Compound; Symmetry; System; Functional; Remark; Magnetic moment [μB per atom]; lab value
Cs2KCuF6 double perovskite; -; -; SCAN; -; 0.20; -
rhombohedral LuNiF6; R-3; -; TM; -; 0.12; -
fct FePt; -; -; r²SCAN+SOC; -; 1.76; net moment 1.7 μB/atom
tetragonal La2Fe2O3S2; I4/mmm; -; PBEsol; -; 0.74; -
orthorhombic CoNiAgIr; Pmm2; -1% uniaxial strain along [010]; LDA; -; 0.62; -
VRuPt2; P4/mmm; -; PBEsol; -; 0.06; -
rhombohedral KOsF6; R-3; -; AM05; -; 0.38; -
MgMn3SeSTe2; Pm; on the lattice of MgCd3SeSTe2; r2SCAN; -; 1.88; -
tetragonal LaEuPo2; P4/mmm; -; r2SCAN; -; 1.75; -
BaIrPdO6; P312; -2.4% biaxial strain in the (0001) plane, other dimensions held; LDA; -; 0.28; -
PbRuTeO6; P312; at 10 GPa; PBEsol; -; 0.18; -
Co2HfGa; P4/mmm; +3% biaxial strain in the (001) plane; r2SCAN; -; 0.26; unstrained Co2HfGa (Heusler): saturation moment per atom 0.15 μB
monoclinic MnHgCl2; C2/m; +1.6% biaxial strain in the (010) plane; LDA; -; 0.00; -
trigonal ReFeNi; P3m1; -; WC; not the ground state; 0.65; -
tetragonal Ba2SrRuSe6; I4/m; -; PBEsol+SOC; -; 0.07; -
rhombohedral MnNi2Zn4; R-3m; -; r2SCAN; -; 0.63; -
trigonal MnNiPdS6; P312; -; HISS; not the ground state; 0.33; -
BaCrNiAs2; I-4m2; at 4 GPa; HSE06; doubtful; 0.40; -
tetragonal Ba2SrRuO6; I4/m; -; SOGGA11; not the ground state; 0.20; -
tetragonal Co2PtNi; I4/mmm; -2% biaxial strain in the (100) plane; LDA (VWN); -; 1.13; -
Fe2Ni3Au; P4/mmm; on the lattice of Fe2Ni3Cu; MS-PBEl; -; 1.21; -
Heusler Co2FeSi; -; -1.2% uniaxial strain along [001]; PBEsol; -; 1.31; unstrained Co2FeSi (Fm-3m): saturation moment per atom 1.48 μB (1.8 K, SQUID magnetometry)
orthorhombic PtPdCo2Ni2; Imm2; -; PBEsol; -; 0.92; -
BaRhCoP2; I-4m2; on the lattice of BaRhCoAs2; r²SCAN+rVV10; -; 0.20; -
Fe2Pd5Pt; I4/mmm; -; r2SCAN; -; 1.13; -
rhombohedral TiVMo2O6; R3; +3.6% biaxial strain in the (0001) plane, other dimensions held; LDA; doubtful; 0.10; -
Rh4Ni; C2/m; -; v2-sregTM; -; 0.17; -
rhombohedral MnSnO3; R-3; on the lattice of MgSnO3; HSE06; -; 1.00; -
GdIr2Ga2; I4/mmm; -1% uniaxial strain along [001]; r2SCAN; -; 1.45; -
tetragonal FePt2Cd; P4/mmm; -; HISS; -; 0.97; -
tetragonal LaMnSi; P4/nmm; -; vdW-DF-cx; -; 0.63; saturation moment per atom 0.08 μB (PbFCl type)
NaCl-type CrC; -; +1.6% biaxial strain in the (110) plane, other dimensions held; r2SCAN; -; 0.96; -